Computed values

vdW-DF2 gives Y substituting for Ba (YBa) in rhombohedral Ba2BiTaO6 (1 out of 6) a calculated largest E_g near the Fermi energy of 2.354 eV and a calculated energy separation between the highest filled and lowest empty states of 0.000 eV. In the lab, Ba2BiTaO6 (R-3) shows a band gap of 3.2 eV (film, 40 nm, optical absorption).

r²SCAN+SOC predicts that the (10-10) surface of Ta2RuAl3 (space group P63/mmc) (13.3 Å film) has an electronic density of states near the Fermi level (within about 0.2 eV) of 0.587 states/eV per atom.